Q: What does PBE give for ordered Cd0.5Mg0.5Te (P3m1)?
A: The lattice constant a is 4.643 Å and the c-axis length is 7.577 Å.

Task: estimate the PBE result for Pd3Ni3GeSi2 (P3).
Answer: lattice constant a 6.231 Å and c-axis length 3.511 Å

Task: estimate the r²SCAN result for a substitutional B impurity at the Si site (B_Si) (site 2 of 2) in ordered Ge0.25Si0.75O2 (Cmmm) (1 in 6).
Answer: lattice constant a 6.029 Å, length of lattice vector b 6.004 Å, c-axis length 5.468 Å, average distance from the impurity site to the 6 nearest atoms 1.892 Å and relative change in volume per atom 0.978 %

Q: What does rev-vdW-DF2 give for ordered Sn0.5Ge0.5Sb2Te4 (P2/m)?
A: The lattice constant a is 7.529 Å, the length of lattice vector b is 4.331 Å, the c-axis length is 14.00 Å, the volumetric mass density is 6.282 g/cm³, the mean distance to the closest neighbouring atom is 3.031 Å and the lattice angle β of the conventional cell is 100.3 degrees.

Task: estimate the PBEsol result for GaNb4Se8 (F-43m).
Answer: lattice constant a 10.36 Å, volumetric mass density 6.408 g/cm³, mean distance to the closest neighbouring atom 2.489 Å and minimum atomic pair distance r_min 2.436 Å
Experiment gives GaNb4Se8 (F-43m) a = 10.42 Å (300 K, synchrotron powder X-ray diffraction at ambient pressure).

Task: estimate the PBEsol result for tetragonal lead titanate (P4mm).
Answer: lattice constant a 3.875 Å, c-axis length 4.190 Å, volumetric mass density 7.997 g/cm³, mean distance to the closest neighbouring atom 1.999 Å and average distance from Ti to its 5 nearest neighbors 1.929 Å
In experiments on PbTiO3 (P4mm), a = 3.899, c = 4.153 Å (tetragonal perovskite) and the density is 7.9 g/cm³ (single crystal).

Task: estimate the PBEsol result for a substitutional P impurity at the C site (P_C) in 3C-silicon carbide (1 in 16).
Answer: lattice constant a 4.408 Å, average distance from the impurity site to the 4 nearest atoms 2.170 Å and relative change in volume per atom 3.434 %

Task: estimate the PBE+D3(BJ) result for PtCdSb3 (I4mm).
Answer: lattice constant a 3.720 Å, c-axis length 16.50 Å, volumetric mass density 9.789 g/cm³, mean distance to the closest neighbouring atom 2.867 Å and average interlayer spacing 8.249 Å

Q: What does PBE+D3(BJ) give for PbZrS2F2 (P4mm)?
A: The lattice constant a is 3.693 Å, the c-axis length is 7.428 Å, the volumetric mass density is 6.567 g/cm³, the mean distance to the closest neighbouring atom is 2.467 Å and the average interlayer spacing is 7.428 Å.

Q: What does r²SCAN give for Mo substituting for Ta in Ta4BC (P4/mcc) (1 in 16) (remark: doubtful: the cells may differ in a second way, such as a distortion that only some of them made, so their differences needn't come from the stated change)?
A: The lattice constant a is 5.645 Å, the c-axis length is 4.953 Å, the average distance from the impurity site to the 4 nearest atoms is 2.399 Å and the relative change in volume per atom is -0.659 %.

Task: estimate the PBE result for yttrium dicarbide (YC2) (Immm) (under +1% of biaxial strain in the (100) plane).
Answer: lattice constant a 3.656 Å, length of lattice vector b 3.714 Å and c-axis length 6.253 Å

Task: estimate the PBEsol result for BaSrHf2O6 (P4/mmm).
Answer: lattice constant a 4.133 Å, c-axis length 8.266 Å, volumetric mass density 7.971 g/cm³, mean distance to the closest neighbouring atom 2.229 Å and average distance from Hf to its 6 nearest neighbors 2.067 Å